{"compound": "Ba2CuAs2", "space_group": "C2/m", "method": "r2SCAN+rVV10", "Ba 5p orbital occupancy per atom": 6.0, "barium 5p band centre (filled states only, Fermi level at zero) [eV]": -13.94, "Cu 3d orbital occupancy per atom": 9.8, "copper 3d band centre (filled states only, Fermi level at zero) [eV]": -3.30, "As 4s orbital occupancy per atom": 1.8, "arsenic 4s band centre (filled states only, Fermi level at zero) [eV]": -10.58}
{"compound": "HfNb2Al4", "space_group": "I4/mmm", "method": "DFT-r2SCAN", "average volume per atom [Å³ per atom]": 17.4}
{"compound": "LiInGe2O6", "space_group": "C2/c", "method": "r2SCAN shifted to the HSE06 gap", "threshold energy for direct absorption of 1 per micrometer [eV]": 4.68, "theoretical absorption edge offset above Eg [eV]": 0.25, "threshold energy for direct absorption of 10 per micrometer [eV]": 5.58, "direct absorption coefficient at 589 nm [per μm]": 0.00, "ideal solar conversion efficiency of a 0.5 micron thick PV cell without phonon-assisted absorption [%]": 0.0}
{"compound": "Fe2Pd3Pt2", "space_group": "C2/m", "method": "DFT-r2SCAN", "magnetic moment [μB per atom]": 1.20}
{"compound": "Pd3BBi", "space_group": "Pm-3m", "method": "DFT-r2SCAN", "average volume per atom [Å³ per atom]": 16.0}
{"compound": "KFeB4O6F3", "space_group": "P2_1/c", "method": "r2SCAN+U", "average volume per atom [Å³ per atom]": 10.2, "measured": "volume 10.12 Å³/atom (298 K, diffraction)"}
{"compound": "HfGeMoO6", "space_group": "P4_2nm", "method": "r2SCAN+U", "average volume per atom [Å³ per atom]": 11.1}
{"compound": "La8PtSe4S3", "space_group": "R-3m", "method": "r2SCAN+rVV10", "average volume per atom [Å³ per atom]": 27.1}